Calculated properties

Y2SiWO8 in I-4; RS-DDH; calculated lowest direct bandgap: 5.146 eV
BiBr6Cs2In in Fm-3m; r²SCAN; calculated lowest direct bandgap: 0.820 eV
stannite Cu2HgS4Sn, -1% biaxial strain in the (001) plane; N12-SX; calculated lowest direct bandgap: 0.803 eV [measured: unstrained Cu2HgS4Sn (I-42m): band gap 0.83 eV (powder, UV/Vis/NIR diffuse reflectance)]
AsBa2Bi2Ca2PZn2 in Cm, at 3 GPa; HSE06; calculated lowest direct bandgap: 0.888 eV